Calculated properties

| Crystal | Space group | System | Theory | Remark | Calculated band gap [eV] | measured |
|---|---|---|---|---|---|---|
| ordered Mg₀.₂₅Zn₀.₇₅O | R-3m | - | HSE | - | 3.36 | Mg0.25Zn0.75O (alloy, wurtzite, P63mc): band gap = 3.8 eV (film, 300 K, optical absorption) |
| KCaBi | P4/nmm | - | MS1 | - | 1.07 | - |
| Cd₃Zn₂SeTe₄ | I-4m2 | - | CAM-B3LYP | - | 3.90 | - |
| MgYSn2 | P4/mmm | +1.5% shear strain between [001] and [110] | HSE | - | 0.00 | - |
| TlHSe | I4mm | - | HSE | - | 2.05 | - |
| NaCl-type CsF | - | - | GGA-PBEsol | - | 5.37 | band gap = 9.8 eV (single crystal, direct) |
| AuTlSe₂ | C2 | - | GGA-PBEsol | - | 0.00 | - |
| Ba₄PoTe₃ | Pm-3m | +2.4% biaxial (001) strain at constant perpendicular cell length | B3LYP | - | 2.73 | - |
| Mg₅ZnO₆ | P4/mmm | +3% biaxial (001) strain at constant perpendicular cell length | HSE | - | 4.43 | - |
| SrPb₂Bi | P4/mmm | -0.8% biaxial strain parallel to (110) | sX-LDA | - | 0.00 | - |
| FrCuS | Cmcm | - | rMS-RPBEl | - | 1.82 | - |
| MgTe | F-43m | +2.4% strain along [110], no Poisson relaxation | LC-ωPBE | - | 7.66 | unstrained MgTe (F-43m): band gap = 3.6 eV |
| AcSBr | P4/nmm | +2.4% uniaxial strain along [001], other dimensions held | r²SCANh | - | 4.19 | - |
| MgAlInSe₄ | Imma | - | DD-RSH-CAM | - | 2.19 | - |
| corundum-type V₂O₃ | R-3c | -1.2% biaxial strain parallel to (10-10) | HSE | doubtful | 1.10 | unstrained V2O3 (C2/c): band gap = 0.6 eV (at an unstated temperature) |
| RbCsMgBr₂Cl₂ | I4mm | - | HSE | - | 5.50 | - |
| Sr₂CuInO₃S | P4/nmm | - | PBEsol+U | - | 1.22 | band gap = 2.29 eV (powder, diffuse reflectance) |
| LaYCdZn | P4mm | - | GGA-PBEsol | - | 0.00 | - |
| NbW₂RuN₄ | P3m1 | - | HSE12s | - | 0.00 | - |
| ordered Mg₀.₇₅Zn₀.₂₅O | R-3m | - | HSE | - | 5.19 | - |
| CdTlSbTe | R3m | - | WC | - | 0.00 | - |
| Bi₄Al₃GaO₁₂ | P-1 | keeping the Y₄Al₃GaO₁₂ lattice | r²SCAN+rVV10 | - | 3.13 | - |
| BaZnO2 | P3121 | - | HSE | - | 3.97 | - |
| RuCu₂Ag | F-43m | - | GGA-PBEsol | - | 0.00 | - |
| Cu₂Au₂SnPbO₄ | C2 | - | GGA-PBEsol | - | 0.31 | - |
| TlInZnSiTe4 | I222 | +1.5% uniaxial strain along [100] | HSE | - | 0.63 | - |
| Al₂S₃ | C2/m | -3% biaxial (001) strain at constant perpendicular cell length | HSE06+D3(BJ) | - | 3.19 | unstrained Al2S3 (P61): band gap = 4.1 eV |
| Sc₂InGaN₄ | P3m1 | - | DD-r²SCANH | - | 2.65 | - |
| ordered Hf₀.₂₅Zr₀.₇₅N | Pmmm | - | GGA-PBEsol | - | 0.00 | - |
| Rb2PoI6 | I4/m | - | HSE | - | 2.69 | - |
| BiP₃ | R3 | - | HSE | - | 1.13 | - |
| NiCu | Pm-3m | - | r²SCAN | - | 0.00 | - |